Simulation summary

formula  symmetry  theory  remark  calculated band gap [eV]  observed
dysprosium vanadate  I4₁/amd, tetragonal  BEEF-vdW  4f levels left out  2.91  band gap 3.72 eV (powder, diffuse reflectance)